First-principles data

TiNb3H8 (Pm-3m, #221) was studied in LDA (remark: doubtful: it includes the strain energy of another functional's geometry), where its energy of mixing from TiH2 and NbH2 in the Fm-3m structure equals -2.244 meV/atom.
Within PBEsol, ScAl2N3 (P3m1) (+3% uniaxial strain along [0001]) (remark: doubtful) is found to have a hole mass (harmonic mean over directions) of 0.992 m_e.
A15 Mo3Ga was studied in PBE, where its energy of formation equals -0.17 eV/atom. As measured, it has a formation enthalpy of -66.4 kJ/mol (powder, high-temperature direct synthesis calorimetry).
TiHfCN (P4/mmm) was studied in PBEsol, where its lattice constant a equals 3.113 Å, its lattice constant c equals 4.445 Å, its density equals 9.730 g/cm³ and its mean distance to the nearest neighbour equals 2.201 Å.
CuAl (P4/mmm) was studied in PBEsol, where its density of states within about 0.2 eV of the Fermi level equals 0.296 states/eV per atom, its mean Fermi velocity equals 9.166 10⁵ m/s, its Drude plasma energy (mean over directions) equals 7.878 eV, its Drude plasma energy (in the basal plane) equals 7.342 eV, its Drude plasma energy (along c) equals 8.853 eV and its resistivity times mean free path, ρλ (mean over directions) equals 8.542 10⁻¹⁶ Ω m².
Within SevenNet-l3i5 (machine-learned potential), PbHgO2 (R-3m, #166) (on the lattice of BaHgO2) (remark: without LO-TO splitting) is found to have a top optical phonon of 577 cm-1.
Within SCAN, T2-MgAl2C2 (P-3m1, #164) (+0.8% biaxial strain in the (11-20) plane) is found to have a computed smallest direct gap of 3.349 eV.
B2 CoAl (at 6 GPa) was studied in PET-OMAD-S (machine-learned potential), where its longitudinal speed of sound in a polycrystal equals 7.568 km/s, its transverse speed of sound in a polycrystal equals 4.395 km/s and its elastic Debye temperature equals 655.0 K. In the lab, CoAl (Pm-3m) at ambient pressure shows a Debye temperature of 630 K (calorimetric, adiabatic low-temperature calorimetry).
HfO2 (I41/amd, #141) (on the lattice of TiO2) was studied in PBEsol, where its mean distance to the nearest neighbour equals 1.923 Å and its mean distance from the Hf site to its 6 nearest neighbours equals 1.955 Å.
Within PBEsol, HfZrNi2Sn2 (P-4m2) is found to have a transverse speed of sound in a polycrystal of 2.958 km/s and an elastic Debye temperature of 369.9 K.
ScAlN2 (R-3m, #166) was studied in PBEsol, where its hole mass (harmonic mean over directions) equals 0.471 m_e.
InB3N4 (P-43m, #215) was studied in PBEsol, where its volume equals 8.0 Å³/atom.